How well do first-principles methods describe LaAl (Cmcm)?

Density: measured: 5.145 g/cm³ (X-ray density) | calculated: PBE 5.19 g/cm³; r²SCAN 5.18 g/cm³; r2SCAN+rVV10 5.25 g/cm³
Band gap: measured: 0 eV (a metal, no gap) | calculated: r²SCAN 0.00 eV; vdW-DF3-opt1 0.00 eV; HSE06 0.00 eV; r2SCAN+rVV10 0.00 eV; PBE 0.00 eV; LDA 0.00 eV; HSE12s 0.00 eV; PBEsol 0.00 eV; r2SCAN+SOC 0.00 eV